Calculated properties

Formula & Space group & Case & experiment & Theory & Remark & Result \\
\hline
SnAsSe3 & P63mc & 2D sheet, 3-layer & - & HSE06+D3(BJ) & - & E_vac − EF 5.2 eV \\
ScAuSn & P63mc & - & - & HSE06 & - & calculated VBM–CBM gap 0.0 eV \\
Pd4AlGaS6 & P1 & - & - & WC & - & average DOS within approximately ±0.4 eV of the Fermi level 0.324 states/eV per atom \\
BaCoSe2O8 & C2/m & - & - & PET-OMat-S (machine-learned potential) & - & B0 43 GPa \\
Y5Sc4In4 & I4/m & (101) surface, 4.4 Å thick film & - & HSE06 & - & calculated VBM–CBM gap 0.0 eV \\
Ru3PtAl4 & R-3m & neutral Ru antisite on the Al site (8-fold site), supercell of 32 atoms & - & r2SCAN & - & mean radial shift ⟨Δr⟩ of the defect's first neighbours (negative if inward) 0.012 Å; largest displacement of a host atom 0.057 Å \\
Ba2Sr2Ca3 & R-3m & neutral Ca antisite on the Ba site, supercell size: 28 atoms, reference: pure elements & - & optB88-vdW & doubtful: it includes the strain energy of another functional's geometry & formation energy 0.1 eV \\
Ta3V8Au & P3m1 & neutral Ta vacancy (next to 4 Ta and 12 V), 36-atom cell & - & HSE12s & - & average DOS within approximately ±0.4 eV of the Fermi level 0.778 states/eV per atom \\
La3ScSn12 & P4/mmm & neutral C interstitial, supercell of 32 atoms & - & AM05 & - & average DOS within approximately ±0.4 eV of the Fermi level 0.559 states/eV per atom \\
IrNi5Zn4 & P4/mmm & (101) surface, 10.4 Å film & - & HSE06 & doubtful: it includes the strain energy of another functional's geometry & E_surf 1.9 J/m² \\
Cd3Hg2Te5 & Imm2 & (100) surface, 9.2 Å thick film & - & vdW-DF3-opt2 & - & ionization potential 5.3 eV \\
HfV2SnS8 & Pm & 2D sheet, layer count 1 & - & HISS & - & ionization potential 6.9 eV \\
Hf4GeC2Bi & P-6m2 & (11-20) surface, 6.7 Å film & - & HSE06 & - & calculated VBM–CBM gap 0.0 eV \\
TiMo5Pt2 & P-4m2 & neutral H interstitial, supercell of 32 atoms & - & r2SCAN & - & average DOS within approximately ±0.4 eV of the Fermi level 0.924 states/eV per atom \\
YHfNi2Al4 & Amm2 & - & - & HSE06 & - & average DOS within approximately ±0.4 eV of the Fermi level 0.237 states/eV per atom \\
Ti6CO2 & P-31m & neutral C self-interstitial, supercell of 27 atoms & - & r2SCAN & - & average DOS within approximately ±0.4 eV of the Fermi level 0.672 states/eV per atom \\
Sr2SiS4 & Ama2 & neutral missing Si atom, supercell size: 28 atoms, reference: pure elements & - & MS-PBEl & doubtful: it includes the strain energy of another functional's geometry & formation energy 4.7 eV \\
α-NaVO3 & C2/c & F substituting for O (2-fold site), 1 in 24 & undoped NaVO3 (C2/c): band gap 3.1 eV (powder, 295 K, diffuse reflectance) & HSE06 & - & calculated widest band gap in the vicinity of the Fermi level 2.375 eV; calculated energy separation between the highest filled and lowest empty states 2.375 eV; net spin magnetisation per cell 1 μB; highest spin moment of any atom 0.740 μB \\
GaAl5As3Sb3 & Cm & neutral Sb vacancy (site 3 of 3), 24-atom cell, from the pure elements & - & SCAN+rVV10 & doubtful: it includes the strain energy of another functional's geometry & formation energy 3.5 eV \\
SrCuPtGe2 & I-4m2 & - & - & HSE06 & - & average DOS within approximately ±0.4 eV of the Fermi level 0.373 states/eV per atom \\
Ti3Pt2NiGe3 & P3m1 & (11-20) surface, 8.2 Å thick film & - & N12-SX & - & calculated Eg^dir 0.413 eV \\
Co7Ag & Cm & - & - & r2SCAN & - & magnetic moment 1.6 μB per atom \\
LiMgCl2Br & P21/m & (010) surface, 7.5 Å thick film & - & WC & - & electron affinity χ 2.2 eV \\
ZnIn2SnAs4 & I-42m & - & - & r2SCAN & - & a-axis length 5.991 Å; c-axis lattice parameter 11.98 Å \\